- CsRbGeBr4 [I4mm]: evGW0@r2SCAN computed smallest direct gap 2.447 eV
- 2H-ScCuO2 [P63/mmc], +1% uniaxial strain along [0001]: DD-r2SCANH computed smallest direct gap 4.145 eV [experiment: unstrained ScCuO2 (3-layer polytype, R-3m): optical gap 3.88 eV (powder, UV-vis absorption spectra)]
- tetragonal InGa₂P₃ [I4̄m2], +1.5% isotropic strain within the (001) plane: HSE06 computed smallest direct gap 1.951 eV
- rhombohedral FrKCl₂ [R3̄m]: HSE06 computed smallest direct gap 5.763 eV
- B3 beryllium telluride, +1.5% uniaxial deformation along [001]: TM computed smallest direct gap 3.687 eV [experiment: unstrained BeTe (F-43m): smallest direct gap 4.1 eV (298 K)]
- anatase-type tin dioxide: GW (G0W0 from PBEsol) computed smallest direct gap 3.876 eV [experiment: SnO2 (rutile, P42/mnm): band gap 3.8 eV (powder, UV-vis-NIR diffuse reflectance)]
- tetragonal Na₂HgS₂ [I4/mmm], in the Na₂HgSe₂ lattice: HSE06 computed smallest direct gap 2.702 eV
- rhombohedral ScInN₂ [R3m], +0.75% uniaxial deformation along [0001]: evGW@r2SCAN computed smallest direct gap 2.364 eV
- Be3ZnSe4 [P-43m]: HSE06 computed smallest direct gap 3.590 eV
- ZrGeO4 [Cmmm], at 4 GPa: HSE06 computed smallest direct gap 3.204 eV
- orthorhombic BaAg₂SiSe₄ [I222]: HSE06 computed smallest direct gap 1.734 eV
- tetragonal Ta₂RuNiSn₂ [I4̄2d]: HSE06 computed smallest direct gap 0.987 eV